Calculated properties

rSCAN run on 2H-GaAs finished: computed band gap = 0.92 eV; vs measured: GaAs (F-43m): band gap 1.42 eV (300 K, bulk)
r2SCAN+D3(BJ) run on monoclinic Br3 Si1 (space group C2/m), sheared by +2.25% between the [100] and [010] axes finished: mean NN distance = 2.202 Å, shortest center-to-vertex distance in the Si coordination polyhedron = 2.201 Å, maximum distance from Si to its first-shell neighbors = 2.326 Å
PBE run on InAlAsSb (space group R3m), on the lattice of GaAlAsSb finished: N(E) within ~0.2 eV of EF = 0.033 states/eV per atom
GFN1-xTB (tight binding) run on trigonal Re1 S2 Se6 W3 (space group P3m1) (remark: doubtful: it relaxed to a cell whose proportions differ from the given one's by over 8%) finished: V/N = 18.4 Å³/atom
PBEsol run on tetragonal Co1 Mn1 O6 Sr2 (space group P4/mmm), uniaxially strained by -2% along [110] finished: unit cell dimension a = 5.348 Å, unit cell dimension c = 3.750 Å, density = 5.965 g/cm³, mean NN distance = 2.028 Å, shortest center-to-vertex distance in the Co coordination polyhedron = 1.872 Å, maximum distance from Co to its first-shell neighbors = 1.936 Å
PBEsol run on monoclinic ordered Si0.5Ge0.5 (space group Cm) finished: V/N = 23.1 Å³/atom
rSCAN run on cubic Li1 Lu2 Pt1 (space group Fm-3m), uniaxially strained by +1.6% along [001] finished: N(E) within ~0.2 eV of EF = 0.687 states/eV per atom, average band velocity magnitude at EF = 3.297 10⁵ m/s
PBEsol run on Cl1 Ge1 P1 Sn1, two-dimensional structure finished: ionization potential (IP) = 5.52 eV
r2SCAN+rVV10 run on WMoSeTe3 (space group P3m1), at 3 GPa finished: computed minimum direct energy gap = 0.870 eV
SCAN run on fcc Ti finished: bulk elastic modulus = 107 GPa; vs measured: Ti (hcp alpha phase, P63/mmc): bulk modulus 114 GPa (compression experiment)
r²SCAN run on orthorhombic Ta3 W2 (space group Fmmm), uniaxially strained by -1% along [100] finished: V/N = 17.0 Å³/atom
PBEsol run on SnO2 (space group P21) finished: density = 3.838 g/cm³, mean NN distance = 1.940 Å, unit cell dimension a = 5.404 Å, lattice parameter b = 9.525 Å, unit cell dimension c = 5.734 Å, conventional unit cell angle β = 117.9 °; vs measured: SnO2 (tetragonal, P42/mnm): density 7 g/cm³
PBEsol run on tetragonal As3 Mn2 Sr2 Zn1 (space group I4mm) (remark: not the ground state) finished: electronic DOS g(EF) = 0.598 states/eV per atom, spin polarization near the Fermi level = -45.39 %, largest on-site spin moment = 2.662 Bohr magnetons
MACE-MPA-0 (machine-learned potential) run on hexagonal Co2 Li9 Sr1 (space group P6/mmm) finished: minimum optical phonon frequency ω_min at the Γ point (imaginary modes negative) = 42.47 cm⁻¹
PET-OMat-S (machine-learned potential) run on trigonal Ag3 In1 (space group P-3m1), (0001) in-plane biaxial strain of +2.4%, no out-of-plane cell relaxation (remark: without LO-TO splitting) finished: ω_max(Γ) = 142 cm⁻¹
PET-OMat-S (machine-learned potential) run on monoclinic B4 In1 P5 (space group Cm) finished: modulus of rigidity (Hill average) = 95.07 GPa, polycrystalline Young's modulus (Hill) = 226.9 GPa, polycrystalline Poisson's ratio ν (Hill average) = 0.194, theoretical Vickers hardness (Hv, empirical model) = 14.36 GPa, polycrystalline P-wave velocity = 8.176 km/s, vt (polycrystal) = 5.040 km/s
PBEsol run on LiAg2Al (space group Fm-3m) finished: N(E) within ~0.2 eV of EF = 0.268 states/eV per atom, average band velocity magnitude at EF = 12.22 10⁵ m/s, modulus of rigidity (Hill average) = 37.55 GPa, polycrystalline Young's modulus (Hill) = 98.37 GPa, elastic constant C11 = 108.7 GPa, elastic constant C12 = 74.91 GPa
PBE run on hexagonal C2 Si1 Ti1 (space group P63mc) finished: computed minimum direct energy gap = 1.238 eV
r²SCAN run on CuAgCr2Ti2S8 (space group Imm2), +2% uniaxial strain along [100] finished: unit cell dimension a = 7.230 Å, lattice parameter b = 7.178 Å, unit cell dimension c = 9.974 Å, density = 4.027 g/cm³, mean NN distance = 2.362 Å, shortest center-to-vertex distance in the Ag coordination polyhedron = 2.417 Å
PET-OMat-S (machine-learned potential) run on orthorhombic Ni1 Pt1 Ru1 Si6 (space group Imm2) finished: bulk elastic modulus = 152 GPa
r²SCAN run on orthorhombic ordered Zr0.5Ti0.5Si2 (space group F222) finished: N(E) within ~0.2 eV of EF = 0.324 states/eV per atom
PBE run on monoclinic Ge4 Ir3 Pd1 (space group Pm) finished: density = 12.53 g/cm³, mean NN distance = 2.495 Å, unit cell dimension a = 5.633 Å, lattice parameter b = 3.607 Å, unit cell dimension c = 6.349 Å, conventional unit cell angle β = 90.37 °
MACE-MPA-0 (machine-learned potential) run on orthorhombic Ag1 Au7 Ni5 Sb3 (space group Amm2) finished: E_f = 0.08 eV per atom
PBE run on orthorhombic ordered In0.5Ga0.5Se0.5Te0.5 (space group Fmmm) finished: unit cell dimension a = 6.640 Å, lattice parameter b = 11.76 Å, unit cell dimension c = 11.99 Å, density = 5.549 g/cm³, mean NN distance = 2.733 Å, shortest center-to-vertex distance in the Ga coordination polyhedron = 2.468 Å